Simulation summary

HSE06+D3 predicts that CsKTe (No. 129) has a computed minimum direct energy gap of 2.96 eV, a volumetric mass density of 3.79 g/cm^3 and a formation energy with respect to competing phases of 25 meV per atom.

Measurements on Sb2Te3 (R-3m) find a band gap of 0.28 eV and a density of 6.52 g/cm³. HSE06+D3 predicts that Sb2Te3 (No. 166) has a computed minimum direct energy gap of 0.20 eV, a computed E_gap with SO coupling of 0.16 eV, a volumetric mass density of 6.84 g/cm^3 and a formation energy with respect to competing phases of -34 meV per atom.

DFT-HSE06 gives Ga2Si2O7 (No. 12) a computed minimum direct energy gap of 5.74 eV, a computed E_gap with SO coupling of 5.74 eV, a volumetric mass density of 4.47 g/cm^3 and a formation energy with respect to competing phases of 75 meV per atom.

r2SCAN+U predicts that GaTiF6 (No. 2) has a computed minimum direct energy gap of 1.99 eV and a computed E_gap with SO coupling of 1.96 eV.

DFT-HSE06 predicts that Mg2V2O7 (No. 2) has a computed minimum direct energy gap of 4.34 eV.

DFT-HSE06 predicts that ZnSc2O4 (No. 227) has a computed minimum direct energy gap of 4.88 eV.

In experiments on HfO2 (phase not stated), the smallest direct gap is 5.9 eV, the band gap is 5.6 eV (approximate, gate dielectric) and the density is 10.2 g/cm³. PBE0 predicts that ferroelectric orthorhombic HfO2 has a computed minimum direct energy gap of 7.11 eV, a computed E_gap with SO coupling of 6.81 eV, a volumetric mass density of 10.46 g/cm^3 and a formation energy with respect to competing phases of 23 meV per atom.

DFT-HSE06 predicts that InAsTe3 (No. 11) has a computed minimum direct energy gap of 0.43 eV, a volumetric mass density of 6.11 g/cm^3 and a formation energy with respect to competing phases of 51 meV per atom.

DFT-HSE06 predicts that Ba3(AsO4)2 (No. 166) has a computed minimum direct energy gap of 6.57 eV.

DFT-HSE06 predicts that chalcopyrite CuBSe2 (I-42d) has a computed minimum direct energy gap of 2.38 eV, a computed E_gap with SO coupling of 2.34 eV, a volumetric mass density of 5.68 g/cm^3 and a formation energy with respect to competing phases of -8 meV per atom.

DFT-HSE06 predicts that TiGe2O6 (No. 15) has a computed minimum direct energy gap of 5.20 eV and a computed E_gap with SO coupling of 5.13 eV.

DFT-HSE06 gives Al2Sn2O7 (No. 15) a computed minimum direct energy gap of 4.03 eV, a volumetric mass density of 4.72 g/cm^3 and a formation energy with respect to competing phases of 132 meV per atom.

DFT-HSE06 predicts that BiScO3 (R3c) has a computed minimum direct energy gap of 4.36 eV and a computed E_gap with SO coupling of 3.83 eV.

DFT-HSE06 predicts that KGaTe2 (No. 122) has a computed minimum direct energy gap of 2.20 eV, a volumetric mass density of 4.08 g/cm^3 and a formation energy with respect to competing phases of 35 meV per atom.

r2SCAN+rVV10 gives MgGaH5 (No. 62) a computed minimum direct energy gap of 4.36 eV.

DFT-HSE06 predicts that InGeSe (No. 166) has a computed minimum direct energy gap of 0.75 eV.